DFT results

Compound & Space group & System & Method & Remark & Result & experiment \\
\hline
Zr6ScGa2N3 & C2/m & - & r2SCAN & without LO-TO splitting & highest optical phonon frequency at Γ 520 1/cm & - \\
Zn$_2$Hf$_2$BiSb & Imma & - & PET-OMAD-S (machine-learned potential) & - & Hill shear modulus 38.52 GPa; modulus of elasticity (Hill average) 99.42 GPa; maximum zone-centre vibrational frequency of the computational cell 177.2 1/cm; alloy formation enthalpy from the P4/nmm parent compounds ZnHfBi and ZnHfSb 4.197 meV per atom; Poisson's ratio ν$_H$ in the Hill approximation 0.290; longitudinal sound velocity v$_l$ (polycrystalline) 3.491 km/s & - \\
Fr$_2$Rb$_2$Ag$_4$TeSe$_3$ & Cm & - & PET-MAD-S 1.6+D3(BJ) (machine-learned potential) & - & V/N 32 Å³ per atom & - \\
ZrRuRhGa & F$\bar{4}$3m & - & PBEsol & - & heat of formation -0.8 eV per atom & - \\
PbVO$_2$H & P4/mmm & - & SOGGA & not the ground state & net spin moment 0.2 Bohr magnetons per atom & - \\
VRuCuAu & Pmmm & - & PBEsol & - & lowest Γ-point phonon frequency excluding acoustic modes (imaginary reported as negative) 83.06 1/cm & - \\
PtNi & R$\bar{3}$m & -1% (11$\bar{2}$0) biaxial strain & r2SCAN & - & net spin moment 0.6 Bohr magnetons per atom & unstrained PtNi (disordered, Fm-3m): saturation moment per atom 0.25 μB (disordered, vibrating sample magnetometer) \\
NbAs & I4$_1$md & +1.2% (100) biaxial strain & PBEsol & - & V/N 17 Å³ per atom & unstrained NbAs (I41md): volume 17.39 Å³/atom (diffraction) \\